Task: estimate the DFT-PBEsol result for Hg1 Pb2 Sn1 Te4 (I4/mmm).
Answer: mean atomic volume 31 A^3/atom

Task: estimate the DFT-PBEsol result for ordered W0.5Mo0.5O3 (P4cc) (under biaxial strain of +1% in the (110) plane).
Answer: mean atomic volume 14 A^3/atom

Q: What does PET-OMat-S (machine-learned potential) give for Hg1 Se5 Te1 Zn5 (P3m1)?
A: The mean atomic volume is 26 A^3/atom.

Q: What does MACE-MPA-0 (machine-learned potential) give for EuVO2S (P4/mmm)?
A: The mean atomic volume is 16 A^3/atom.

Q: What does DFT-PBEsol give for CsCl-type RbCl (under biaxial strain of -1.2% in the (110) plane)?
A: The mean atomic volume is 29 A^3/atom.
When unstrained RbCl (Fm-3m) is measured, the volume is 35.63 Å³/atom (diffraction).

Q: What does DFT-PBEsol give for Bi3 Ga2 Sb1 Tl2 (Pm)?
A: The mean atomic volume is 28 A^3/atom.

Q: What does MACE-MPA-0 (machine-learned potential) give for Hg2 Pb3 Te5 (C2/m)?
A: The mean atomic volume is 33 A^3/atom.

Task: estimate the DFT-PBEsol result for ordered Si2.5Ge0.5C2 (I-4m2).
Answer: mean atomic volume 12 A^3/atom

Task: estimate the PET-OMat-S (machine-learned potential) result for Si6 Ta1 W2 (C2/m).
Answer: mean atomic volume 14 A^3/atom

Q: What does PET-OMat-S (machine-learned potential) give for As2 Zn3 (Ia-3) (under biaxial strain of +1% in the (001) plane)?
A: The mean atomic volume is 21 A^3/atom.
Measurements on unstrained As2 Zn3 (Pn-3m) find a volume of 19.61 Å³/atom (diffraction).

Task: estimate the SevenNet-0 (machine-learned potential) result for CuSO4 (F-43m).
Answer: mean atomic volume 20 A^3/atom
Measurements on CuSO4 (Pnma) find a volume of 11.36 Å³/atom (diffraction).

Q: What does DFT-PBEsol give for Al4 As1 N2 P1 (P-42m)?
A: The mean atomic volume is 15 A^3/atom.

Q: What does MACE-MPA-0 (machine-learned potential) give for skutterudite LaOs4Sb12?
A: The mean atomic volume is 24 A^3/atom.

Q: What does CHGNet 0.3.0 (machine-learned potential) give for Ag1 In1 Ni1 (P3m1) (+1% uniaxial deformation along [1-100])?
A: The mean atomic volume is 17 A^3/atom.

Q: What does GFN1-xTB (tight binding) give for Al1 As2 Ga3 P1 Sb1 (Pm) (under biaxial strain of -1.5% in the (001) plane)?
A: The mean atomic volume is 24 A^3/atom.

Task: estimate the DFT-PBE result for Fe (I4/mmm).
Answer: mean atomic volume 11 A^3/atom
As measured, Fe (Im-3m) has a volume of 11.70 Å³/atom (8 K, diffraction).

Q: What does DFT-PBEsol give for defect chalcopyrite ZnGa2S4 (I-4) (under biaxial strain of +1% in the (001) plane)?
A: The mean atomic volume is 21 A^3/atom.

Task: estimate the GFN1-xTB (tight binding) result for Sn4Ge5C (R3m).
Answer: mean atomic volume 25 A^3/atom

Q: What does rVV10 give for Bi2 Ge1 Te4 (R3m)?
A: The mean atomic volume is 34 A^3/atom.
In the lab, Bi2 Ge1 Te4 (R-3m) shows a volume of 29.61 Å³/atom (diffraction).

Q: What does GFN1-xTB (tight binding) give for hcp Cu (under biaxial strain of +3% in the (11-20) plane)?
A: The mean atomic volume is 14 A^3/atom.
When unstrained Cu (Fm-3m) is measured, the volume is 11.81 Å³/atom (diffraction).

Q: What does MACE-MPA-0 (machine-learned potential) give for HfGeSi2O8 (Immm)?
A: The mean atomic volume is 10 A^3/atom.

Q: What does MACE-MPA-0 (machine-learned potential) give for Cd1 Li2 O4 Si1 (C222_1) (+1.5% uniaxial deformation along [001])?
A: The mean atomic volume is 12 A^3/atom.
When unstrained Cd1 Li2 O4 Si1 (Pnma) is measured, the volume is 11.11 Å³/atom (diffraction).

Q: What does PET-OMAD-S (machine-learned potential) give for CaF2-type NiSi2 (-1% uniaxial deformation along [001])?
A: The mean atomic volume is 13 A^3/atom.
Experimentally, unstrained NiSi2 (Fm-3m) has a volume of 13.17 Å³/atom (diffraction).

Task: estimate the MACE-MPA-0 (machine-learned potential) result for N4 Sc1 Ti3 (Cmmm).
Answer: mean atomic volume 10 A^3/atom

Task: estimate the DFT-PBE result for scheelite-type YCrO4.
Answer: mean atomic volume 12 A^3/atom
As measured, YCrO4 (I41/amd) has a volume of 13.17 Å³/atom (diffraction).

Task: estimate the MACE-MPA-0 (machine-learned potential) result for Ge7 Sn5 (C2) (under biaxial strain of +1.5% in the (010) plane).
Answer: mean atomic volume 26 A^3/atom

Task: estimate the DFT-PBEsol result for N3 Ti2 Zr1 (P-3m1) (pressure: 7.5 GPa).
Answer: mean atomic volume 10 A^3/atom

Task: estimate the DFT (LDA) result for Br3 Cl3 Cs2 Sn2 (P-4m2).
Answer: mean atomic volume 35 A^3/atom

Q: What does DFT-PBEsol give for Ca1 Mg1 Si1 (Pnma) (under biaxial strain of -2.25% in the (001) plane)?
A: The mean atomic volume is 22 A^3/atom.
In experiments on unstrained Ca1 Mg1 Si1 (Pnma), the volume is 22.93 Å³/atom (296 K, diffraction).

Task: estimate the rev-vdW-DF2 result for Mo2SeTe3 (P3m1) (-2% uniaxial strain along [0001]).
Answer: mean atomic volume 24 A^3/atom

Q: What does DFT-r2SCAN give for half-Heusler MnPtSb?
A: The mean atomic volume is 20 A^3/atom.
Experimentally, it has a volume of 19.86 Å³/atom (diffraction).

Q: What does SevenNet-0+D3(BJ) (machine-learned potential) give for Ag1 Bi1 Br6 Cs2 (P4/mmm) (P4/mmm configuration, 67% heteroatomic pairs)?
A: The mean atomic volume is 36 A^3/atom.